First-principles data

[r2SCAN] (100) cerium dioxide surface (I41/amd), 8.5-Å-thick slab: theoretical minimum direct band gap = 1.977 eV; vs observed: bulk CeO2 (fluorite, Fm-3m): smallest direct gap 3.37 eV (powder, diffuse reflectance)
[PBE+D3(BJ)] SnCuO2 (P4mm), sheet, 2 layers (remark: doubtful): density of states N(E) averaged over approximately E_F ± 0.2 eV = 0.320 states/eV per atom